First-principles data

BaSrAsCl [P4/mmm]
functional: HSE06 hybrid DFT
computed minimum direct band gap: 0.165 eV

polar orthorhombic zirconium oxide
functional: HSE06@PBE
computed minimum direct band gap: 6.072 eV
lab value: ZrO2 (monoclinic, P21/c): smallest direct gap 5.3 eV (electron energy loss spectroscopy)

zirconium(IV) bromide [P2/c], +1.5% (001) biaxial strain
functional: HSE06@PBE
computed minimum direct band gap: 4.257 eV

TiP2S6 [Fdd2]
functional: DFT (PBE)
computed minimum direct band gap: 1.402 eV